Computed values

Compound & Symmetry & System & Theory & Calculated band gap [eV] & observed \\
\hline
brookite TiO2 & Pbca & (010) surface, 13.8 Å film & HSE06 & 3.82 & bulk TiO2 (brookite, Pbca): band gap 3.2 eV (approximate) \\
hexagonal HfAuIn & P$\bar{6}$m2, #187 & - & HSE06 & 0.00 & - \\
tetragonal Be$_{4}$CdTe$_{5}$ & I$\bar{4}$m2, #119 & (100) facet, film thickness 6.1 Å & HISS+SOC & 1.48 & - \\
monoclinic Hf$_{2}$RuAu$_{6}$ & C2/m, #12 & (100) facet, film thickness 12.0 Å & HSE06 & 0.00 & - \\
WRhPt & I4mm & (110) surface, 7.8 Å film & vdW-DF2 & 0.00 & - \\
alpha-Mg$_{2}$C$_{3}$ & - & (100) facet, film thickness 7.9 Å & PBEsol+D3(BJ) & 0.73 & - \\
cubic HfFe$_{5}$ & F$\bar{4}$3m, #216 & - & HSE06 & 0.00 & - \\
Ca2Y4HfTiP8 & C2/m & - & HSE06 & 0.00 & - \\
tetragonal Ta$_{2}$VW$_{3}$ & P4/mmm, #123 & (110) facet, film thickness 8.9 Å & r²SCAN & 0.00 & - \\
CoGe & Pnma & - & HISS & 0.00 & CoGe (P213): band gap 0 eV (metallic, no gap) \\
orthorhombic In$_{4}$GaAsSb$_{4}$ & Imm2, #44 & - & HISS & 0.42 & - \\
Ni5Al & - & (010) film, about 11 Å thick ({110} on the underlying cubic axes), with Pt for the outermost Ni & HSE06 & 0.00 & - \\
trigonal SrAu$_{2}$AgZn$_{2}$ & P$\bar{3}$m1, #164 & (11$\bar{2}$0) facet, film thickness 4.5 Å & r2SCAN+D4 & 0.00 & - \\
tetragonal KBH$_{4}$ & - & (001) facet, film thickness 6.5 Å & HISS & 7.48 & - \\
Ti4AuGaC2 & P-6m2 & (11-20) surface, 7.6 Å film & PBEsol & 0.00 & - \\
monoclinic ZrNbNO$_{3}$ & P2$_{1}$, #4 & - & HISS & 4.39 & - \\
cubic Cu$_{4}$Cd$_{3}$SnBi$_{4}$ & P$\bar{4}$3m, #215 & - & PBEsol & 0.00 & - \\
orthorhombic Mg$_{4}$BeZnS$_{4}$Se$_{2}$ & Amm2, #38 & - & DD-r2SCANH & 2.56 & - \\
monoclinic In$_{3}$Al$_{2}$P$_{4}$As & C2, #5 & (100) facet, film thickness 9.1 Å & r²SCAN & 0.88 & - \\
hexagonal PbAt$_{2}$ & P6$_{3}$mc, #186 & - & rVV10 & 1.31 & - \\
MnP-type PtGe & - & (110) facet, film thickness 7.8 Å & PBEsol & 0.00 & bulk PtGe (Pnma): band gap 0 eV (a metal, no gap) \\
cubic CaYPt$_{2}$ & Fm$\bar{3}$m, #225 & (110) facet, film thickness 7.3 Å & TM & 0.00 & - \\
Hf6Ga2N & Fm-3m & - & HSE06 & 0.00 & - \\
RuSnSe & - & thin film exposing the (010) face, ca. 9 Å thick, in the ordered crystal's own setting, outermost Se sites occupied by Te & LDA & 0.00 & - \\
trigonal MgCuAs & P3m1, #156 & (11$\bar{2}$0) facet, film thickness 6.2 Å & HSE03 & 0.53 & - \\
tetragonal LaRuGe & P4/nmm, #129 & - & HSE06 & 0.00 & - \\
monoclinic W$_{2}$NiIr$_{3}$Co$_{2}$ & Pm, #6 & - & PBEsol & 0.00 & - \\
orthorhombic Ag$_{2}$GeSTe$_{2}$ & Cmc2$_{1}$, #36 & (010) facet, film thickness 10.9 Å & LDA & 0.42 & - \\
rhombohedral MgCd$_{2}$HgTe$_{4}$ & R3m, #160 & (11$\bar{2}$0) facet, film thickness 6.9 Å & WC & 1.63 & - \\
trigonal Zn$_{4}$SSe$_{3}$ & P3m1, #156 & (11$\bar{2}$0) facet, film thickness 5.9 Å & HSE06 & 3.39 & - \\
CdI2-type SiS$_{2}$ & P$\bar{3}$m1, #164 & - & r2SCAN+D3(BJ) & 1.73 & - \\
tetragonal La$_{4}$YSe$_{5}$ & I4/mmm, #139 & (110) facet, film thickness 6.0 Å & LDA & 0.00 & - \\